Computed values

indium gallium telluride In₃GaTe₄ [Pm, No. 6]; HSE06@PBE; calculated band gap Eg: 0.78 eV
IrMoO5 [Amm2], +2.4% biaxial strain in the (001) plane, other dimensions held; r2SCAN; near-Fermi-level density of states (DOS, window half-width ≈ 0.2 eV): 0.277 states/eV per atom; elastic strain energy: 25.70 meV per atom; average of the two in-plane principal stresses (tension taken as positive): 12.71 GPa
intermetallic NbMoCo₆ [P6̄m2, No. 187]; SevenNet-l3i5 (machine-learned potential); C44: 53.35 GPa; Voigt-Reuss-Hill Poisson ratio ν_VRH: 0.394; longitudinal wave velocity of the polycrystalline aggregate: 5.784 km/s; polycrystalline transverse sound velocity: 2.422 km/s; θD^el: 357.8 K
rhenium manganese indium carbide Re₃Mn₃In₂C₂ [P4mm, No. 99]; LDA (remark: not the ground state); near-Fermi-level density of states (DOS, window half-width ≈ 0.2 eV): 0.973 states/eV per atom; spin polarization near the Fermi level: 7.51 %; largest local magnetic moment (spin contribution): 1.755 μB
silver bismuth oxide AgBiO₂ [R3̄m, No. 166]; SevenNet-0 (machine-learned potential); volume per atom: 15.9 Å^3/atom
Ru2CTe [Pmn21]; PBE; ΔHf: 0.31 eV atom⁻¹
tin copper oxide Sn₃CuO₄ [P4mm, No. 99]; rev-vdW-DF2; calculated band gap Eg: 0.00 eV
antiperovskite Ca3PbO [Pm-3m]; HSE06; calculated band gap Eg: 0.39 eV
Sn2STe, sheet, +4% biaxial strain in its plane; HSE06@PBE; calculated minimum vertical band gap: 1.101 eV
gadolinium silver boride GdAg₃B [Pm3̄m, No. 221]; MACE-MPA-0 (machine-learned potential); longitudinal wave velocity of the polycrystalline aggregate: 3.519 km/s; polycrystalline transverse sound velocity: 1.645 km/s; θD^el: 206.8 K
WS2 [P63/mmc], +2.4% biaxial strain in the (0001) plane; GFN1-xTB (tight binding); elastic strain energy: 13.95 meV per atom; average of the two in-plane principal stresses (tension taken as positive): 5.250 GPa
bismuth cobalt aluminum oxide Bi₂CoAlO₆ [Pmm2, No. 25], (001) in-plane biaxial strain of -0.8%; rev-vdW-DF2 (remark: not the ground state); total magnetic moment per atom: 0.40 μB/atom
NaFeO2 [C2/m], -0.5% biaxial strain in the (100) plane; SevenNet-0+D3(BJ) (machine-learned potential); volume per atom: 10.7 Å^3/atom [measured: unstrained NaFeO2 (Pna21): volume 13.60 Å³/atom (diffraction)]
YHf2Zr [P-6m2], at 1 GPa; PBEsol; near-Fermi-level density of states (DOS, window half-width ≈ 0.2 eV): 0.907 states/eV per atom; average electron speed at the Fermi level: 2.687 10⁵ m/s
hafnium titanium sulfide HfTiS₄ [P3̄m1, No. 164], (0001) in-plane biaxial strain of -2%; rev-vdW-DF2 (remark: without LO-TO splitting); maximum zone-center phonon frequency (no LO-TO splitting): 368 cm⁻¹
tungsten zirconium oxide W₃ZrO₈ [P2/m, No. 10]; PET-OMAD-S (machine-learned potential); B0: 258 GPa
lanthanum platinum silicide LaPt₂Si₂ [P4/nmm, No. 129]; PBE; mass density: 10.52 g/cm^3; mean nearest-neighbor separation: 2.631 Å; a-axis lattice constant: 4.322 Å; c-axis length: 9.895 Å; average La-site bond length (16 nearest neighbors): 3.292 Å [measured: a = 4.282, c = 9.827 Å (CaBe2Ge2-type tetragonal, powder X-ray diffraction)]
CrSBr (chromium thiobromide), 2D sheet, uniaxial ΔL/L0 = -2.4% along the in-plane direction orthogonal to a shortest lattice vector; MS2; total magnetic moment per atom: 1.00 μB/atom
Mg2SSe [P3m1]; PBE; volume per atom: 24.9 Å^3/atom
indium gallium telluride In₅Ga₃Te₈ [P3m1, No. 156], lattice parameters set to In₅Ga₃Se₈ values; r²SCAN+D3(BJ); mean nearest-neighbor separation: 2.621 Å; average Te-site bond length (3 nearest neighbors): 2.685 Å
SnGeSeTe [R3m, No. 160]; r2SCAN; effective mass of electrons: 0.23 m_e
intermetallic VPtNi [Imm2, No. 44], +2% strain applied along the [100] axis; MACE-MPA-0 (machine-learned potential); elastic strain energy: 3.747 meV per atom; uniaxial stress (+ tensile, − compressive): 4.315 GPa
TiMoC [P3m1]; MACE-MPA-0 (machine-learned potential); G_VRH: 79.62 GPa; Hill-averaged Young's modulus: 217.4 GPa; C11: 456.6 GPa; C12: 189.3 GPa; C13: 168.7 GPa; C33: 455.8 GPa
Ti2HfMoC4 [P2/m], +3.6% uniaxial strain along [001]; PBE; volume per atom: 11.0 Å^3/atom
PtBi₂ (platinum dibismuthide) [P3̄m1, No. 164], input structure in space group C2/m; PET-MAD-S 1.6 (machine-learned potential); ΔHf: -0.21 eV atom⁻¹
cesium strontium arsenide Cs₅Sr₂As₃ [I4/mmm, No. 139], (100) in-plane biaxial strain of +1.5%; PET-MAD-S 1.6 (machine-learned potential); elastic strain energy: 1.931 meV per atom; average of the two in-plane principal stresses (tension taken as positive): 0.467 GPa
Be₂SbI [P3m1, No. 156]; PET-OMat-S+D3(BJ) (machine-learned potential); G_VRH: 19.59 GPa; Hill-averaged Young's modulus: 48.16 GPa; C11: 89.94 GPa; C12: 45.72 GPa; C13: 3.23 GPa; C33: 33.76 GPa
MnP-type nickel monosilicide [Pnma, No. 62], (001) in-plane biaxial strain of +0.8%; GFN1-xTB (tight binding) (remark: doubtful: it relaxed to a cell whose proportions differ from the given one's by over 8%); elastic strain energy: 0.653 meV per atom; average of the two in-plane principal stresses (tension taken as positive): 0.966 GPa
vanadium chromium chloride VCrCl₆, 2D sheet, uniaxial ΔL/L0 = +0.5% along the in-plane direction orthogonal to a shortest lattice vector; PBE; E_vac − E_CBM: 5.90 eV
Hf₂SiN₄ [Cc, No. 9]; AM05; calculated minimum vertical band gap: 2.367 eV
lithium aluminum cobalt selenide LiAlCo₄Se₈ [F4̄3m, No. 216]; revPBE; volume per atom: 19.5 Å^3/atom
CsPbClBr₂ [P4/mmm, No. 123]; MACE-MPA-0+D3(BJ) (machine-learned potential); G_VRH: 9.20 GPa; Hill-averaged Young's modulus: 24.24 GPa; C11: 48.87 GPa; C12: 7.15 GPa; C13: 8.75 GPa; C33: 51.83 GPa